Hg2Cr2O8·H2O (C2/c): theory against experiment

Volume: calculated: r²SCAN+rVV10 12.55 Å³/atom | lab: 13.02 Å³/atom (diffraction)